Calculated properties

crystal  symmetry  system  theory  remark  result  experimental value
Ba4Ir3RhSb4F4  I-42m, #121  -  r²SCAN  -  average volume per atom 22.7 A^3/atom  -
Ca3IrAl3Si2(10-10) surface  P-62m, #189  5.9 Å slab  PBEsol  -  theoretical VBM–CBM gap 0.00 eV  -
Rb2OsCl4Br2  I4/mmm  (101) surface, 11.6 Å film  HSE06  -  maximum site-projected spin moment 1.640 Bohr magnetons  -
L12-ordered CoPt3  -  Cu_Co, 1 out of 8  PBEsol  -  electronic density of states near the Fermi level (within about 0.4 eV) 1.246 states/eV per atom; spin polarisation in the vicinity of the Fermi level -41.12 %; total spin magnetic moment of the cell 19.24 Bohr magnetons; maximum site-projected spin moment 1.979 Bohr magnetons  -
SrCu2O2  I41/amd  Rb substituting for Sr, 1 in 6  r2SCAN+rVV10  -  total spin magnetic moment of the cell 1 Bohr magnetons; maximum site-projected spin moment 0.129 Bohr magnetons  -
Sr2IrCoSi2  P-4m2, #115  Ar_i⁰, pure-element reservoirs, 24-atom supercell  LDA  doubtful: it includes the strain energy of another functional's geometry  E_f 1.13 eV  -
CaIrGaAl  R3m  (11-20) surface, 12.8 Å film  PBEsol  -  vacuum work function 4.10 eV  -
delafossite CuGaO2  R-3m  Nb substituting for Ga, 25% Nb  HSE06  doubtful: the cells may differ in a second way, such as a distortion that only some of them made, so their differences needn't come from the stated change  theoretical largest energy gap near the Fermi level 1.131 eV; theoretical HOMO-LUMO gap 0.317 eV  undoped CuGaO2 (R-3m): band gap = 2.55 eV (powder, optical absorption)
TaSi2  P3112, #151  Ru_Si, 1 out of 18  PET-OMat-S (machine-learned potential)  -  ΔE_sub 1.22 eV  -
Pd2In3  P-3m1  Nb substituting for Pd, 5.56% Nb  r²SCAN  -  electronic density of states near the Fermi level (within about 0.4 eV) 0.329 states/eV per atom  -
MgScRhPd(110) surface  F-43m, #216  6.7 Å slab  PBEsol  -  surface energy per unit area 1.53 J/m^2  -
Pt4Sn  I4/m  (100) surface, 9.4 Å film  MS0  doubtful: it includes the strain energy of another functional's geometry  surface energy per unit area 1.56 J/m^2  -
ordered MgPb2S2.5Se0.5  Pmm2, #25  Pb_Mg⁰ (next to 4 S and 2 Se), pure-element reservoirs, 24-atom supercell  LDA  doubtful: it includes the strain energy of another functional's geometry  E_f 1.48 eV  -
MgRuNiAl  F-43m, #216  -  PBEsol  -  electronic density of states near the Fermi level (within about 0.4 eV) 0.457 states/eV per atom  -
Heusler MnFe2Al  -  Co_Mn, 1 out of 8  HSEsol  not the ground state  electronic density of states near the Fermi level (within about 0.4 eV) 0.501 states/eV per atom; spin polarisation in the vicinity of the Fermi level -46.57 %; total spin magnetic moment of the cell 63.91 Bohr magnetons; maximum site-projected spin moment 2.924 Bohr magnetons  -
V3Te  Pm-3n, #223  I_Te, 1 out of 8  r2SCAN+SOC  -  ΔE_sub 2.19 eV  -
Ag8Cu  P-31m  (0001) surface, 13.9 Å film  r²SCAN  -  surface energy per unit area 0.93 J/m^2  -
Ba2SrMnO6  Fm-3m, #225  -  OFR2  -  magnetization M 0.10 μB/atom  -
CoPdSb2(10-10) surface  P-3m1, #164  13.7 Å slab  r²SCAN  -  electronic density of states near the Fermi level (within about 0.2 eV) 0.596 states/eV per atom  -
ZrTi2Sn2S10  C2/m, #12  -  rVV10  -  shear modulus (VRH average) 19.45 GPa; isotropic Young's modulus in the Voigt–Reuss–Hill (VRH) scheme 49.53 GPa; Poisson's ratio from the Hill-averaged bulk and shear moduli 0.273  -
Ba2YFe3O8  P4/mmm, #123  -  PBEsol  not the ground state  electronic density of states near the Fermi level (within about 0.4 eV) 0.398 states/eV per atom; spin polarisation in the vicinity of the Fermi level -54.13 %; maximum site-projected spin moment 3.110 Bohr magnetons  ordered moment = 3.49 μB (for Fe, 295 K, neutron powder diffraction)
YPt9Ga2  P4/mmm, #123  V_Pt⁰ (site 4 of 4), pure-element reservoirs, 24-atom supercell  HSE06  doubtful: it includes the strain energy of another functional's geometry  E_f 1.50 eV  -
TaNiCuZn  F-43m  Au substituting for Zn, 1 in 8  r2SCAN+rVV10  -  electronic density of states near the Fermi level (within about 0.4 eV) 0.454 states/eV per atom  -
Rb2CuTaSe4(010) surface  Fddd, #70  6.9 Å slab  optB88-vdW  -  theoretical VBM–CBM gap 1.75 eV  -